| Compound | Symmetry | System | measured | Functional | Remark | Result |
|---|---|---|---|---|---|---|
| cubic palladium (Pd) | Fm$\bar{3}$m | - | plasma energy 5.5 eV | r2SCAN | - | density of states N(E) averaged over approximately E$_F$ ± 0.2 eV 2.061 states/eV per atom; average band velocity magnitude at E$_F$ 2.886 10⁵ m/s; Drude plasma energy ħω_p averaged over directions 7.283 eV; ⟨ρλ⟩ (orientational average) 4.493 10⁻¹⁶ Ω m² |
| hexagonal cadmium(II) telluride | - | - | CdTe (P63mc): band gap 1.47 eV (film, UV-Vis absorption) | PBE | - | calculated lowest direct bandgap 0.790 eV |
| chalcopyrite lithium gallium ditelluride | - | P = 1 GPa | LiGaTe2 (chalcopyrite, I-42d) at ambient pressure: band gap 2.41 eV (single crystal, 298 K) | PBEsol | - | calculated lowest direct bandgap 1.824 eV |
| antifluorite disodium selenide | - | - | - | PET-OMat-S (machine-learned potential) | - | direction-averaged lattice contribution to the thermal conductivity at room temperature 3.457 W/mK; directionally averaged lattice thermal conductivity at room temperature without isotope scattering 3.490 W/mK |
| rhombohedral Zr$_2$ScB$_6$ (zirconium scandium boride) | R$\bar{3}$m | - | - | PBEsol | - | atomic volume 10.0 Å3/atom |
| tetragonal TiSi$_2$C$_3$ | I$\bar{4}$m2 | biaxial ε$_∥$ = +3%, (001) plane | - | HSEsol | - | calculated energy gap 1.67 eV |
| trigonal B$_2$NP | P3m1 | - | - | revPBE | - | formation energy -0.15 eV per atom |
| WC-type zirconium monotelluride | - | under uniaxial strain of +2.4% in the [0001] direction | - | r2SCAN | doubtful | density of states N(E) averaged over approximately E$_F$ ± 0.2 eV 0.131 states/eV per atom |
| CaAl2Si2-type BaCd$_2$As$_2$ | - | - | - | PBEsol | - | Hill shear modulus 28.59 GPa; Young's modulus (Voigt–Reuss–Hill average) 72.38 GPa; elastic constant C$_{11}$ 99.18 GPa; elastic constant C$_{12}$ 30.95 GPa; elastic constant C$_{13}$ 29.74 GPa |
| tetragonal rubidium azide (RbN$_3$) | P4/mmm | P = 4 GPa | - | LDA | doubtful | hole effective mass (harmonic mean over directions) 1.797 m_e |
| tetragonal BGaP$_2$ | P$\bar{4}$m2 | - | - | PBEsol | - | elastic constant C$_{33}$ 229.1 GPa; elastic constant C$_{44}$ 100.6 GPa; Poisson's ratio (Hill) 0.213; Vickers hardness H$_V$ from an empirical formula 12.66 GPa; speed of sound (longitudinal, polycrystalline) 7.747 km s⁻¹; shear sound speed (polycrystalline) 4.680 km s⁻¹ |
| zinc-blende ZnSe | F-43m | - | band gap 2.6 eV (300 K) | PBEsol | - | calculated energy gap 1.23 eV |
| rhombohedral TaNb$_2$B$_6$ (tantalum niobium boride) | R$\bar{3}$m | - | - | PBEsol | - | theoretical density 8.771 g cm⁻³; ⟨d$_{NN}$⟩ 1.998 Å; a 5.355 Å; unit-cell parameter c 9.872 Å; Ta–neighbour distance averaged over the 12 closest atoms 2.427 Å; Nb–neighbour distance averaged over the 12 closest atoms 2.428 Å |
| rutile SnO2 | P42/mnm | - | band gap 3.54 eV (tetragonal, 300 K) | HSE06+D3(BJ) | - | calculated lowest direct bandgap 2.758 eV |
| rhombohedral Ba$_2$CuO$_2$Cl | R$\bar{3}$m | +1.5% axial strain along [0001] at fixed cross-section | - | PET-MAD-S 1.6 (machine-learned potential) | without LO-TO splitting | highest phonon wavenumber at q = 0 (without LO–TO splitting) 644 cm-1 |
| rhombohedral GaAlN$_2$ (gallium aluminum nitride) | R3m | biaxial ε$_∥$ = +0.8%, (0001) plane | - | PET-MAD-S 1.6 (machine-learned potential) | - | ΔE vs. the undeformed cell 2.107 meV per atom; average in-plane normal stress (+ tensile, − compressive) 3.779 GPa |
| hexagonal YSeH | P$\bar{6}$m2 | under uniaxial strain of +0.8% in the [11$\bar{2}$0] direction | - | PBEsol | - | compression modulus 89 GPa |
| antifluorite Rb2S | Fm-3m | +1.6% biaxial strain in the (001) plane, other dimensions held | - | SevenNet-0 (machine-learned potential) | - | ΔE vs. the undeformed cell 2.287 meV per atom; average in-plane normal stress (+ tensile, − compressive) 0.553 GPa |
| ZrRuPtSi2 | I-4m2 | - | - | WC | - | calculated energy gap 0.00 eV |
| HfTi3N2 | Amm2 | - | - | r2SCAN | - | atomic volume 13.1 Å3/atom |
| Na2HgO2 | I4/mmm | - | - | PBEsol | doubtful | smallest first-neighbour distance of oxygen 1.989 Å; maximum first-shell O–neighbour separation r$_{max}$ 1.989 Å |
| C40 chromium disilicide | P6$_2$22 | - | highest zone-centre phonon 456 cm⁻¹ (the highest Raman-active mode, at 295 K, by Raman spectroscopy, on a single crystal) | PBEsol | without LO-TO splitting | highest phonon wavenumber at q = 0 (without LO–TO splitting) 483 cm-1 |
| zincblende indium monophosphide | F$\bar{4}$3m | P = 4 GPa | InP (F-43m) at ambient pressure: density 4.79 g/cm³ (300 K); InP (zincblende, F-43m) at ambient pressure: a = 5.866 Å (156 K) | PBEsol | - | a 5.778 Å; theoretical density 5.020 g cm⁻³; ⟨d$_{NN}$⟩ 2.502 Å; smallest first-neighbour distance of phosphorus 2.502 Å; maximum first-shell P–neighbour separation r$_{max}$ 2.502 Å; ΔV/V$_0$ -5.173 % |
| infinite-layer CaCuO$_2$ | - | P = 5 GPa | - | PBEsol | - | resistivity–mean free path product in the basal plane 11.92 10⁻¹⁶ Ω m²; c-axis resistivity–mean free path product 691.7 10⁻¹⁶ Ω m² |